Computed values

Crystal	Symmetry	Case	Theory	Remark	Result	experimental value
tetragonal BiAg$_{3}$Se$_{4}$	I$\bar{4}$2m, No. 121	-	r2SCAN+rVV10	-	crystal density 6.34 g/cc; decomposition energy ΔE$_{d}$ (compound minus competing phases) 148 meV atom⁻¹; cohesion energy 2.93 eV per atom; DOS(E$_{F}$) 0.45 per eV per atom	-
trigonal SnGe$_{2}$As$_{3}$	P$\bar{3}$m1, No. 164	-	optB86b-vdW	-	formation energy from the elements 0.03 eV per atom	-
monoclinic CaAg$_{7}$P$_{8}$O$_{28}$	C2, No. 5	-	DFT (r2SCAN)	the magnetic order is undecided	net magnetization 0.02 μB per atom	-
orthorhombic IrNiSm	Imma, No. 74	-	DFT (r2SCAN)	-	mean formation energy of a set of vacancies 1.50 eV	-
triclinic NbZr$_{2}$BiO$_{8}$(001) surface	P$\bar{1}$, No. 2	slab: large	the study of adsorption in HSE06 (starting from r2SCAN+rVV10's structures)	-	adsorption energy E$_{ads}$ of CO calculated with the HSE06 hybrid functional -0.12 eV	-
olivine-type GdNaGeO$_{4}$	-	-	an estimate of Ce³⁺'s light (r2SCAN+U ΔSCF and a learned potential's force constants)	-	estimated Ce³⁺ Stokes shift 0.52 eV; estimated spectral width of each of the two luminescence bands of trivalent cerium at 300 K 318 meV	-
LiNbO3-type TiZnO$_{3}$	R3c, No. 161	Rh-on-Ti substitution	the study of a defect (r2SCAN, against HSE06's band edges)	-	E$_{f}$(defect) at E$_{F}$ = (E$_{V}$ + E$_{C}$)/2 for the most favorable chemical potentials 0.50 eV	-
tetragonal PdSe	P4$_{2}$/mbc, No. 135	C interstitial	the study of a defect (r2SCAN, against HSE06's band edges)	-	E$_{f}$(defect) at E$_{F}$ = (E$_{V}$ + E$_{C}$)/2 for the most favorable chemical potentials 3.39 eV; interstitial E$_{f}$ at E$_{F}$ = E$_{g}$/2 (elemental chemical potential) 3.39 eV	-
ZnSb2F8	C2/m	-	r2SCAN+rVV10	-	formation energy from the elements -2.52 eV per atom	-
orthorhombic SnCa$_{2}$S$_{4}$	Cmmm, No. 65	-	DFT (r2SCAN)	-	cell volume per atom 25.3 Å³/atom	-
MgZnTeSe	P3m1	-	hybrid DFT (HSE06)	-	net magnetization 0.00 μB per atom	-
Mg2GaSbN4	Pmn21	-	G0W0 with spin-orbit coupling	-	calculated energy gap 3.01 eV	-
gasparite-(La) (LaAsO$_{4}$)	-	-	r2SCAN+rVV10	-	average electron effective mass 0.56 m0	-
monoclinic In$_{2}$Li$_{2}$SiS$_{6}$	Cc, No. 9	-	hybrid DFT (HSE06)	-	calculated smallest valence-to-conduction band separation at the same k-point 3.26 eV	band gap = 3.61 eV (powder)
ScTiN2	C2/m	(101) surface	DFT (r2SCAN)	-	E$_{surf}$ 1.45 J/m2	-
MgIn3Ru4O16	P2	-	DFT (r2SCAN)	-	maximum local moment m$_{max}$ 1.29 μ_B; saturation magnetization 0.00 T; magnitude of the spin polarization at the Fermi level 0.00 %; energy of the lowest non-ferromagnetic order relative to the ferromagnetic state -57 meV per magnetic atom	-
rhombohedral ZrMnO$_{3}$(11$\bar{2}$3) surface	R3c, No. 161	-	DFT (r2SCAN)	may be polar	E$_{surf}$ 1.52 J/m2	-
trigonal TaGa$_{3}$Ba$_{3}$Si$_{2}$O$_{14}$	P321, No. 150	-	DFT (r2SCAN)	-	crystal density 5.48 g/cc; decomposition energy ΔE$_{d}$ (compound minus competing phases) -23 meV atom⁻¹; cohesion energy 6.03 eV per atom	-
Co2TaAl	Fm-3m	-	DFT (r2SCAN)	-	lowest formation energy of an A$_{B}$ + B$_{A}$ antisite defect pair 1.81 eV	-
monoclinic Zr$_{2}$Hf$_{4}$N$_{5}$	C2/m, No. 12	-	DFT (r2SCAN)	-	cell volume per atom 12.8 Å³/atom	-
Pt5Cu2	C2/c	-	DFT (r2SCAN)	-	crystal density 18.19 g/cc; decomposition energy ΔE$_{d}$ (compound minus competing phases) 77 meV atom⁻¹; cohesion energy 5.22 eV per atom; DOS(E$_{F}$) 0.91 per eV per atom	-
Cu3RuO6	R-3	-	DFT (r2SCAN)	-	shear modulus G 71 GPa; E 186 GPa	-
defect chalcopyrite Ga$_{2}$HgSe$_{4}$(102) surface	-	atoms: as cut, against: GaAs	r2SCAN+rVV10	-	semilocal ionization energy 5.78 eV; electron affinity χ from a semilocal functional 4.49 eV	-
hexagonal GaCu$_{2}$Lu	P6$_{3}$/mmc, No. 194	-	DFT (r2SCAN)	-	cell volume per atom 16.2 Å³/atom	-
orthorhombic ScLuO$_{3}$	Ibca, No. 73	-	hybrid DFT (HSE06)	-	calculated energy gap 5.70 eV	-
BeSnAsP	Cc	-	hybrid DFT (HSE06)	-	calculated smallest valence-to-conduction band separation at the same k-point 1.52 eV; calculated electronic band gap E$_{g}$ with SOC included 1.32 eV	-
monoclinic Hg$_{3}$Te$_{2}$Se	Cc, No. 9	-	DFT (r2SCAN)	-	formation energy from the elements -0.21 eV per atom	-
cubic Cu$_{3}$Y$_{3}$Sb$_{4}$	I$\bar{4}$3d, No. 220	-	r2SCAN+rVV10	-	formation energy from the elements -0.85 eV per atom	-
rhombohedral Zn$_{3}$Na$_{2}$	R$\bar{3}$m, No. 166	-	DFT (r2SCAN)	-	formation energy from the elements -0.01 eV per atom	-
Mg8Al15OsO32	R-3m	-	DFT (r2SCAN)	the magnetic order is undecided	net magnetization 0.02 μB per atom	-
cubic Co$_{8}$Mn$_{3}$Si$_{5}$	Pm$\bar{3}$m, No. 221	-	DFT (r2SCAN)	-	cell volume per atom 10.8 Å³/atom	-
MgV8O20	Pm	-	r2SCAN+rVV10	-	formation energy from the elements -2.56 eV per atom	-